DFT results

FeSeS (Pmn21), +2.25% shear strain between [010] and [001]
functional: r²SCAN
remark: without LO-TO splitting
top optical phonon: 410 cm⁻¹

Fe2P-type Pd₂Ge, +3% biaxial (0001) strain at constant perpendicular cell length
functional: r²SCAN
mean distance to the nearest neighbour: 2.586 Å
shortest distance from Ge to its first shell of neighbours: 2.536 Å
longest distance from Ge to its first shell of neighbours: 2.756 Å

Sn₃S₂Se₄ (P3̄m1)
functional: r2SCAN+rVV10
volume: 25.3 Å³ per atom

InGaAl2Sb4 (Cm)
functional: HSE
calculated band gap: 1.08 eV

GaIn₄AsSb₄ (R3m), pressure: 6 GPa
functional: HISS
remark: doubtful
calculated band gap: 0.54 eV

Ag₃AsSe₄ (P4̄3m)
functional: SCAN+rVV10
density of states within about 0.2 eV of the Fermi level: 0.426 states/eV per atom

VNO (P21/c)
functional: PBEsol+DMFT
largest lasting moment of a d shell in the paramagnet: 0.000 μB
largest instantaneous moment of a d shell: 1.510 μB

InScB2N4 (I-42m)
functional: PET-OMAD-S (machine-learned potential)
elastic constant C44: 49.59 GPa
Poisson's ratio (Hill average): 0.332

tetragonal VLaO₄ (I4₁/amd), pressure: 1.5 GPa
functional: HSE
volume: 14.9 Å³ per atom
lab value: VLaO4 (P21/c) at ambient pressure: volume 13.90 Å³/atom (293 K, diffraction)

Ga7P3Bi3Sb (R3m)
functional: r2SCAN+SOC
remark: doubtful: it includes the strain energy of another functional's geometry
energy of formation: -0.13 eV per atom

LiBSe₂ (I4̄2d), pressure: 1.5 GPa
functional: r²SCAN
change in volume: -2.412 %

BiPbPtO₆ (P312), +2.4% isotropic strain within the (0001) plane
functional: SevenNet-0 (machine-learned potential)
energy relative to the unstrained cell: 8.704 meV/atom
mean in-plane stress, positive in tension: 3.779 GPa

CuScSSe (C2/m)
functional: GGA-PBEsol
remark: doubtful
static permittivity: 19.2

Al₂CaSeTe₃ (P1)
functional: HISS+SOC
mean electron mass: 0.62 electron masses

Mg₃BN₃ (P4/mmm)
functional: GGA-PBEsol
remark: doubtful
lattice thermal conductivity along the c axis at 300 K: 10.95 W/(m K)

PdSn (P63/mmc)
functional: rVV10
energy of formation: -0.47 eV per atom